Simulation summary

CuAl2-type iron digermanide, Zr at the Fe position, 1/8 substitution | HSE06 | electronic DOS in a window of about ±0.4 eV centered on the Fermi energy 0.267 states/eV per atom | DOS spin polarization near E_F 15.93 % | maximum local spin moment 2.751 μB
potassium tetrafluoromanganate(III) (KMnF4) (#14) | GGA-PBEsol | maximum local spin moment 3.313 μB; vs measured: ordered moment = 2.83 μB (for Mn, 1.5 K, neutron powder diffraction)
rhombohedral perovskite potassium metaniobate, Co at the Nb position, 1/7 substitution | DD-RSH-CAM (remark: doubtful) | computed maximum gap around the Fermi energy 1.916 eV
TaAlN2 (P3m1) | GGA-PBEsol | C13 163.2 GPa | C33 419.8 GPa | C44 46.30 GPa | Poisson's ratio (Hill) 0.346 | polycrystalline longitudinal elastic wave velocity v_l 6.127 km s⁻¹ | S-wave velocity of the polycrystalline material 2.971 km s⁻¹
Cd2Zn3Se2Te3 (#8) | r2SCAN+D3(BJ) | average electron effective mass 0.10 mₑ
ScMnGe(001) surface (#129), 13.4 Å thin film | LDA (remark: doubtful: it includes the strain energy of another functional's geometry) | γ_surf 1.14 J/m²
zinc monoselenide (ZnSe) (#160), (11-20) facet, 8.0 Å thin film | HSE06 | computed direct band gap 3.021 eV; vs measured: bulk ZnSe (F-43m): band gap = 2.82 eV
CaTlSbCl6 (P312), neutral Cl vacancy, 27-atom cell | r²SCAN | computed maximum gap around the Fermi energy 1.327 eV | computed energy separation between the highest filled and lowest empty states 1.327 eV
LaRhGe2 (Cmcm), (001) surface, 4.3 Å film | r2SCAN+D3(BJ)-ATM | electron work function 3.97 eV
chalcopyrite ZnSnP2 (I-42d), Ru substituting for Zn, 1 in 8 | GGA-PBEsol | computed maximum gap around the Fermi energy 0.226 eV | computed energy separation between the highest filled and lowest empty states 0.000 eV; vs measured: undoped ZnSnP2 (I-42d): band gap = 1.67 eV (295 K, band-to-band photoluminescence)
Cu4Ga3AlO8 (#10) | r²SCAN | computed maximum gap around the Fermi energy 1.535 eV | computed energy separation between the highest filled and lowest empty states 1.535 eV
GST-124 (GeSb2Te4) (#160), Pd at the Ge position, 1/7 substitution | PET-OMat-S (machine-learned potential) (remark: doubtful: it includes the strain energy of another functional's geometry) | energy of substitution -0.04 eV
Mn6Ga5Al (Cmmm), (010) surface, 5.7 Å film | r²SCAN | electron work function 4.35 eV
Sn3Si5C4Ge4 (#8) | PET-MAD-S 1.6 (machine-learned potential) | average volume per atom 17.3 A^3/atom
HfTaV (#156) | GGA-PBEsol | R(589 nm) 55.10 % | real refractive index (589 nm) 2.951 | Im(ñ) at 589 nm 3.268 | real refractive index (193 nm) 1.281 | Im(ñ) at 193 nm 2.600
ordered Cd0.2Hg0.8Te (#8), In at the Hg position (site 2 of 2), 1/12 substitution | PET-OMat-S (machine-learned potential) | energy of substitution -0.42 eV
Sr4Al2Ge2AsP (#6) | GGA-PBEsol | formation enthalpy -0.71 eV/atom
CuSeO4 (C2/c), Ta substituting for Se, 1 in 6 | r2SCAN+D3(BJ)-ATM | energy of substitution -5.73 eV
ordered MoSe0.5Te1.5 (#8), atomically thin sheet, 2 ML | r2SCAN+rVV10 (remark: doubtful) | CBM depth below vacuum 4.35 eV
Sr3Pd4Sb4 (Pmmm), neutral Sr-on-Sb antisite (3-fold site), 33-atom cell | TM | electronic DOS in a window of about ±0.4 eV centered on the Fermi energy 0.341 states/eV per atom
Cd6SSe4Te(100) surface (#5), 12.9 Å thin film | LDA | CBM depth below vacuum 4.67 eV
Cs2VF4(100) surface (#139), 6.3 Å thin film | r2SCAN+D3(BJ)-ATM (remark: not the ground state) | maximum local spin moment 2.424 μB
Ru7CuAl6 (#123), Ge at the Al position (site 2 of 3), 16.7% Ge substitution | HSEsol | electronic DOS in a window of about ±0.4 eV centered on the Fermi energy 0.587 states/eV per atom
Y3RhPd2InSn2 (Cm), neutral Pd interstitial, 27-atom cell | r²SCAN | largest atomic shift in the host crystal 0.563 angstrom
V6GeSb (#200), Zn at the Ge position, 1/4 substitution | PBEsol+DMFT | largest screened d-shell local moment in the paramagnetic phase 0.326 μB | highest instantaneous on-site magnetic moment of the d electrons 1.924 μB
NiAuIn2(10-10) surface (#164), 7.2 Å thin film | GGA-PBEsol (remark: doubtful) | electronic DOS in a window of about ±0.2 eV centered on the Fermi energy 0.477 states/eV per atom
MgZrAg, (110) film, about 12 Å thick (on the ordered crystal's own axes), with Cu for the outermost Ag | HSE06 (remark: doubtful) | electron work function 3.92 eV
CoNi (R-3m), Cu substituting for Co, 25% Cu | r²SCAN | lattice parameter a 2.465 angstrom | length of lattice vector c 24.41 angstrom | mean dopant–neighbour distance over the 12 closest atoms 2.496 angstrom | change in average atomic volume 0.919 %
ordered Cd0.5Zn0.5O(010) surface (#33), 13.7 Å thin film | MACE-MPA-0+D3(BJ) (machine-learned potential) | γ_surf 1.04 J/m²
TaNbPd10Ag4 (#65) | GGA-PBEsol | average volume per atom 15.3 A^3/atom
NbV3O10 (#6) | LDA (remark: doubtful: it includes the strain energy of another functional's geometry) | formation enthalpy -2.73 eV/atom
TaWO4 (#8), atomically thin sheet, 2 ML | HSE06+D3(BJ) | electronic DOS in a window of about ±0.2 eV centered on the Fermi energy 0.138 states/eV per atom